Simulation summary

r2SCAN predicts that the C2 Se1 Sn1 Ti4(112̄0) surface (P6̄m2, No. 187) (film 8.0 angstroms in thickness) has a calculated bandgap of 0.00 eV.
HSE06 gives Ca1 Ga2 O7 P2 (R32, No. 155) a calculated bandgap of 4.97 eV.
HSE06 predicts that the Ca6 F1 O5(010) surface (C2/m, No. 12) (film 5.1 angstroms in thickness) has a calculated bandgap of 0.00 eV.
HSE06 gives the Au2 Ho1(001) surface (I4/mmm, No. 139) (film 4.5 angstroms in thickness) a calculated bandgap of 0.00 eV.
HSE12s predicts that the ordered Cd₀.₅Hg₀.₅S(112̄0) surface (P3m1, No. 156) (film 8.3 angstroms in thickness) has a calculated bandgap of 2.30 eV.
PBEsol+DMFT predicts that Nb1 S6 V2 (P3̄1m, No. 162) has a calculated bandgap of 0.00 eV.
CAM-B3LYP gives ordered MgMnTe₁.₅Se₀.₅ (Fmm2, No. 42) (remark: not the ground state) a calculated bandgap of 4.79 eV.
BLYP predicts that the (112̄0) face of lead hafnium oxide (PbHfO₃) (R3̄, No. 148) (film 11.0 angstroms in thickness) has a calculated bandgap of 3.45 eV. Experiment gives bulk PbHfO3 (perovskite, Pbam) a band gap of 3.4 eV (optical measurement).
HSE06 gives the Ge1 Si2 Sn3(010) surface (Cm, No. 8) (4.2 Å layer with hydrogen surface passivation) a calculated bandgap of 2.43 eV.
LDA predicts that Al2 Cu1 Mo4 Nb1 (Pm, No. 6) has a calculated bandgap of 0.00 eV.
r2SCAN gives the (100) surface of Pb7S3Se4 (C2/m) (8.6 Å film) a calculated bandgap of 0.74 eV.
r2SCANh predicts that Cu4Al2InGaO8 (C2/m) has a calculated bandgap of 2.41 eV.